DFT results

a search for hops corrected in HSE06 (with a learned potential, which alone relaxed some or all structures) gives MoCrO$_3$ (R$\bar{3}$, #148) (ion: Cu, by: interstitial, directions: 1) a HSE06-calculated migration energy E$_m$ of Cu_i along the easiest route of 2.36 eV.
r²SCAN predicts that MnNb (Pm$\bar{3}$m, #221) has an average energy of a set of vacancies of 1.90 eV.
BEEF-vdW, on RPBE's structures gives the (001) surface plane of γ-CuTi (P4/nmm, #129) (slab: large) a ΔE$_{ads}$ of H* (DFT, BEEF-vdW) of -0.24 eV.
r2SCAN+rVV10 gives Zn$_3$HfSr (R$\bar{3}$m, #166) a formation energy of -0.26 eV/atom.
r²SCAN predicts that TcMo$_3$Nb$_3$ (Pnma, #62) has a net magnetization of 0.00 μB/atom.
r²SCAN predicts that Al$_2$LiKSi$_2$ (P4/nmm, #129) has a volume of 21.4 Å³/atom.
r²SCAN gives the (120) surface of Zn4PS2Br (Pmn21) a surface formation energy of 0.37 J m-2.
r²SCAN gives Au$_3$Pt$_{13}$Zr$_4$ (C2/m, #12) a crystal density of 17.67 g cm⁻³, an energy above the convex hull of competing phases of 17 meV/atom, a cohesive energy of 6.20 eV/atom and an electronic density of states at the Fermi level N(E$_F$) of 0.18 per eV per atom.
HSE gives chalcopyrite MgGeAs$_2$ a computed energy band gap of 1.50 eV.
r²SCAN gives the (110) surface plane of Ga$_{13}$In$_2$Ni$_{12}$Ti (F$\bar{4}$3m, #216) (remark: on the TiNi6In2Ga5 side of (110), C next to Ti, H to Ni and Ti) a r2SCAN CH$_4$(g) dissociative chemisorption barrier of 0.59 eV, a r²SCAN barrier height ΔE‡ for dissociating adsorbed CH$_4$ of 0.87 eV, a TS energy for CH$_4$ bond scission calculated with the r2SCAN meta-GGA of 0.59 eV and a r2SCAN energy of CH$_4$ fragments coadsorbed on neighboring sites of 0.27 eV.
r²SCAN predicts that Al$_5$NiCo$_2$Fe$_2$ (P4/mmm, #123) has a largest atomic magnetic moment of 2.14 μB, a magnetization of 0.00 T and a magnitude of the spin polarization at the Fermi level of 0.00 %.
r²SCAN gives the (101) surface plane of PbAuPd$_2$ (P4/mmm, #123) a surface formation energy of 0.81 J m-2.
r2SCAN+rVV10 gives CaPb2MgTe2O12 (P-3) a net magnetization of 0.00 μB/atom.
r²SCAN predicts that W$_8$Ti (I4/mmm, #139) has a formation energy of -0.06 eV/atom.
r2SCANh predicts that BeSe (Pmna) has a formation energy of -0.78 eV/atom.
r²SCAN gives Al$_4$Cu$_3$Ni (Im$\bar{3}$m, #229) a bulk modulus of 149 GPa.
r²SCAN predicts that ZrTh$_3$Li$_8$Te$_{12}$ (C2, #5) has a net magnetization of 0.00 μB/atom.
learned potential, on a structure that it relaxed and DFT didn't predicts that the (210) surface plane of SnAl$_4$InRh$_6$ (Pmmm, #47) has a CO adsorption energy from a machine learning potential (structure relaxed with that potential, not DFT) of -1.63 eV.
HSE gives Na8Mg2In4SnGeTeSe4S11 (P1) a computed energy band gap of 2.53 eV.
HSEsol gives Mg8Cd7Sn16GeP32 (P1) a volume of 24.5 Å³/atom.
r2SCAN+rVV10 predicts that the (017) surface of Ni2Mn2Th5N9 (Immm) has a WF of 3.39 eV.
r2SCAN+rVV10 predicts that RhSbS (Pca2$_1$, #29) has a net magnetization of 0.00 μB/atom.
r²SCAN predicts that MgNiSi (P63mc) has a formation energy of -0.30 eV/atom.
band alignment in G0W0 (on r2SCAN's bands) gives the (0001) surface plane of CdCl$_2$ (R$\bar{3}$m, #166) a G0W0 ionization potential of 9.77 eV and a G0W0 electron affinity of the most stable surface of 3.82 eV.
r²SCAN gives the (201) surface plane of Fe$_6$MnSi (Pm$\bar{3}$, #200) a surface formation energy of 2.13 J m-2.
r2SCAN+rVV10 gives ZnAl2Se4 (I-4) a volume of 23.8 Å³/atom. Measurements on it find a volume of 23.58 Å³/atom (diffraction).
HSE06+D3 gives SiAsS (Pnna) a computed minimum direct energy gap of 3.13 eV, a computed SOC-corrected band gap of 2.81 eV, a crystal density of 3.46 g cm⁻³ and an energy above the convex hull of competing phases of 4 meV/atom.
r²SCAN gives Y₂MnRh₅B₂ (yttrium manganese rhodium boride) (P4/mbm, No. 127) (elements: metals) a minimum anti-site pair energy of 1.09 eV.
r²SCAN gives Ni$_7$V$_2$ (C2/m, #12) a bulk modulus of 238 GPa.
r²SCAN gives InP$_2$O$_2$N$_3$ (Cm, #8) a crystal density of 4.13 g cm⁻³, an energy above the convex hull of competing phases of -49 meV/atom and a cohesive energy of 4.83 eV/atom.
r2SCANh predicts that BeLa$_7$Ca$_{16}$Sb$_8$O$_{48}$ (P1, #1) has a computed energy band gap of 1.47 eV.
r²SCAN predicts that Hf$_3$GeSi$_5$ (F222, #22) has a G-modulus of 108 GPa and a Young modulus of 256 GPa.